According to N12, Ti3Fe2In (P4/mmm) has a computed E_gap of 0.00 eV.

According to DFT-PBEsol, orthorhombic Mo2AsP (Pmn21) has a N(E) within ~0.2 eV of EF of 0.531 states/eV per atom, a shear modulus (VRH average) of 107.1 GPa, an E_Hill of 273.6 GPa, a νH of 0.277, a longitudinal sound speed in the polycrystalline material of 6.494 km/s and a vt (polycrystal) of 3.607 km/s.

At the HISS+SOC level, tetragonal CdAgCu (I4mm) shows a cell volume per atom of 16.6 Å³/atom.

According to DFT-r2SCAN, trigonal Ti2Ta4CN5 (P3m1) has a cell volume per atom of 10.6 Å³/atom.

At the DFT-PBEsol level, LuH2O2Cl (P21/m) shows a cell volume per atom of 11.2 Å³/atom. Experiment gives LuH2O2Cl (P21/m) a volume of 11.46 Å³/atom (140 K, diffraction).

According to DFT-PBEsol, monoclinic Ru10SiGe (C2/m) has a B0 of 292 GPa.

At the DFT-r2SCAN level, SrNbNO2 (I4cm) (remark: doubtful) shows a lattice thermal conductivity parallel to c (300 K) of 5.037 W/mK.

At the PET-OMAD-S (machine-learned potential) level, rhombohedral ScAuO2 (R-3m) shows a cell volume per atom of 13.5 Å³/atom.

At the DFT-r2SCAN level, zinc blende ZnTe (at 2 GPa) shows a cell length a of 6.039 Å, a ρ_calc of 5.820 g/cc, an average nearest-neighbor distance ⟨dNN⟩ of 2.615 Å, a shortest bond length from Zn to its first coordination sphere of 2.615 Å, a distance from Zn to its farthest first-shell neighbor of 2.615 Å and a dilatation ΔV/V of -3.625 %. In experiments on ZnTe (F-43m) at ambient pressure, the density is 5.636 g/cm³ (300 K). In experiments on ZnTe (cubic, F-43m) at ambient pressure, a = 6.103 Å.

According to optB88-vdW, TaAlPt3 (Cmcm) has a N(E) within ~0.2 eV of EF of 0.341 states/eV per atom.

At the MACE-MPA-0+D3(BJ) (machine-learned potential) level, rhombohedral Te2As2Se (R-3m) shows a cell volume per atom of 26.4 Å³/atom.

According to HISS, tetragonal Rb5CuO2Te (P4/mmm) has a lowest Γ-point phonon frequency excluding acoustic modes (imaginary reported as negative) of 46.26 cm^-1.